DFT results

r2SCAN predicts that β-thorium diarsenide has a theoretical electronic band gap of 0.00 eV.

r2SCAN gives VMoS3 (space group P21/m) a theoretical electronic band gap of 0.07 eV.

DD-r2SCANH with spin-orbit coupling predicts that tetragonal scheelite bismuth orthovanadate has a theoretical electronic band gap of 3.29 eV.

HSE06 predicts that K4BaBi2 (space group R-3m) has a theoretical electronic band gap of 0.69 eV.

HSE06 predicts that rhombohedral Ge11Si3 (space group R3, rhombohedral) has a theoretical electronic band gap of 1.05 eV.

r2SCAN gives rhombohedral Be4SiC3 (space group R-3m, rhombohedral) a theoretical electronic band gap of 1.48 eV.

HSE06 gives orthorhombic Ca6SiN2Se (space group Cmmm, orthorhombic) a theoretical electronic band gap of 0.94 eV.

HSE06 gives LiAlMo2O8 (space group P-3m1) a theoretical electronic band gap of 5.26 eV.

r2SCAN gives monoclinic Tc2FeP4 (space group Cm, monoclinic) a theoretical electronic band gap of 0.00 eV.

HSE06 predicts that trigonal CdGeO3 (cadmium metagermanate) (space group P-31c, trigonal) has a theoretical electronic band gap of 3.19 eV.

HSE06 predicts that rhombohedral BeZrO3 (space group R-3c, rhombohedral) has a theoretical electronic band gap of 5.73 eV.

r2SCAN predicts that orthorhombic SrPtIr2O6 (space group Cmmm, orthorhombic) has a theoretical electronic band gap of 0.00 eV.

DD-RSH-CAM gives cubic perovskite potassium calcium trichloride a theoretical electronic band gap of 8.44 eV.

HSE06 gives orthorhombic In3AsSe3 (space group Amm2, orthorhombic) a theoretical electronic band gap of 0.93 eV.

r2SCAN predicts that HfTiSi4 (space group Amm2) has a theoretical electronic band gap of 0.00 eV.

r2SCAN+rVV10 predicts that RaIF (space group P4/nmm) has a theoretical electronic band gap of 4.61 eV.

HSE06 gives rhombohedral K3Cu3Sb2 (space group R-3m, rhombohedral) a theoretical electronic band gap of 1.82 eV.

r2SCAN predicts that monoclinic CaAsS3 (space group P2_1/c, monoclinic) has a theoretical electronic band gap of 2.51 eV.

HSE06 gives monoclinic RbAu(SeO4)2 (space group C2/m, monoclinic) a theoretical electronic band gap of 3.21 eV.

In experiments on Cs2HfCl6 (Fm-3m), the optical gap is 5.6 eV (powder, photoluminescence excitation maximum of the intrinsic 375 nm emission). r2SCAN+rVV10 gives trigonal Cs2HfCl6 (cesium hexachlorohafnate) (space group P-3m1, trigonal) a theoretical electronic band gap of 4.58 eV.

r2SCAN predicts that CaMgCu2As2 (space group Pnnm) has a theoretical electronic band gap of 0.00 eV.

r2SCAN predicts that cubic Ti2CrFe (space group Fm-3m, cubic) has a theoretical electronic band gap of 0.00 eV.

In the lab, Ga2Se3 (phase not stated) shows a band gap of 2.0 eV. HSE06 predicts that Ga2Se3 (space group R3m) has a theoretical electronic band gap of 1.68 eV.

r2SCAN gives tetragonal Hf2NiH2 (space group I4/mmm, tetragonal) a theoretical electronic band gap of 0.00 eV.